Benchmark for rhombohedral B4C

### Static dielectric constant
| source | value | notes |
|---|---|---|
| r2SCAN meta-GGA | 8.73 | calculated |
| r2SCAN+D4 | 8.73 | calculated |
| RPBE | 9.25 | calculated |
| B3LYP | 8.07 | calculated |
| HSE06 hybrid DFT | 8.14 | calculated |
| DFT-LDA | 9.13 | calculated |
| HSEsol | 8.17 | calculated |
| HSE06+D3 | 8.13 | calculated |
| GGA-PBE | 9.2 | calculated |
| PBE0 | 8.08 | calculated |
| revPBE | 9.25 | calculated |
| r2SCAN+D3 | 8.73 | calculated |
| revPBE+D3 | 9.26 | calculated |
| GGA-PBEsol | 9.31 | calculated |
| lab | 10 | rhombohedral |

### Density
| source | value | notes |
|---|---|---|
| r2SCAN meta-GGA | 2.49 g/cm³ | calculated |
| SCAN | 2.51 g/cm³ | calculated |
| r2SCAN+rVV10 | 2.49 g/cm³ | calculated |
| DFT-LDA | 2.567 g/cm³ | calculated |
| lab | 2.52 g/cm³ | rhombohedral |
| lab | 2.5 g/cm³ | rhombohedral |
| lab | 2.51 g/cm³ | ceramic, sintered |

### Shear modulus
| source | value | notes |
|---|---|---|
| PBE0 | 191 GPa | calculated |
| revTPSS | 173 GPa | calculated |
| DFT-LDA | 178 GPa | calculated |
| MS2 | 192 GPa | calculated |
| GGA-PBEsol | 172 GPa | calculated |
| revPBE | 175 GPa | calculated |
| BEEF-vdW | 180 GPa | calculated |
| BLYP | 185 GPa | calculated |
| rev-vdW-DF2 | 175 GPa | calculated |
| HSE06 hybrid DFT | 190 GPa | calculated |
| LAK | 198 GPa | calculated |
| GGA-PBE | 176 GPa | calculated |
| r2SCAN meta-GGA | 189 GPa | calculated |
| r2SCAN+D4 | 190 GPa | calculated |
| lab | 193 GPa | polycrystal, 295 K, ultrasonic pulse-echo overlap |
| lab | 188 GPa | ceramic, hot pressed |

### Lattice constant a
| source | value | notes |
|---|---|---|
| r2SCANh | 5.624 Å | calculated |
| PBE0 | 5.616 Å | calculated |
| HSEsol | 5.599 Å | calculated |
| HSE06+D3 | 5.585 Å | calculated |
| DFT-LDA | 5.573 Å | calculated |
| optB86b-vdW | 5.642 Å | calculated |
| B3LYP | 5.643 Å | calculated |
| r2SCAN meta-GGA | 5.632 Å | calculated |
| revTPSS | 5.622 Å | calculated |
| GGA-PBEsol | 5.617 Å | calculated |
| GGA-PBE | 5.642 Å | calculated |
| optB88-vdW | 5.645 Å | calculated |
| HSE06 hybrid DFT | 5.616 Å | calculated |
| LAK | 5.655 Å | calculated |
| lab | 5.6 Å | rhombohedral boron carbide, hexagonal axes, X-ray diffraction |

### Debye temperature
| source | value | notes |
|---|---|---|
| GGA-PBE | 1416 K | calculated |
| r2SCAN meta-GGA | 1462 K | calculated |
| revPBE+D3 | 1417 K | calculated |
| LAK | 1498 K | calculated |
| GGA-PBEsol | 1397 K | calculated |
| revPBE | 1412 K | calculated |
| HSE06 hybrid DFT | 1471 K | calculated |
| optB88-vdW | 1427 K | calculated |
| r2SCAN0 | 1500 K | calculated |
| BLYP | 1453 K | calculated |
| PBE+D3 | 1419 K | calculated |
| vdW-DF2 | 1460 K | calculated |
| PBE0 | 1474 K | calculated |
| DFT-LDA | 1413 K | calculated |
| lab | 1370 K | calorimetric |
| lab | 1300 K | rhombohedral |
| lab | 1480 K | polycrystal, from elastic constants, ultrasonic pulse-echo overlap |

### Formation energy
| source | value | notes |
|---|---|---|
| vdW-DF-cx | -0.04 eV/atom | calculated |
| vdW-DF3-opt2 | -0.043 eV/atom | calculated |
| vdW-DF2 | -0.063 eV/atom | calculated |
| PBE0 | -0.034 eV/atom | calculated |
| GGA-PBEsol | -0.033 eV/atom | calculated |
| optB86b-vdW | -0.044 eV/atom | calculated |
| HSE06 hybrid DFT | -0.033 eV/atom | calculated |
| DFT-LDA | -0.033 eV/atom | calculated |
| GGA-PBE | -0.03 eV/atom | calculated |
| r2SCAN+SOC | -0.071 eV/atom | calculated |
| r2SCAN-L | -0.046 eV/atom | calculated |
| PBE+D3 | -0.031 eV/atom | calculated |
| r2SCAN+D4 | -0.048 eV/atom | calculated |
| r2SCAN meta-GGA | -0.048 eV/atom | calculated |
| lab | -71.1 kJ/mol, or -0.147 eV/atom | formation enthalpy, 298.15 K |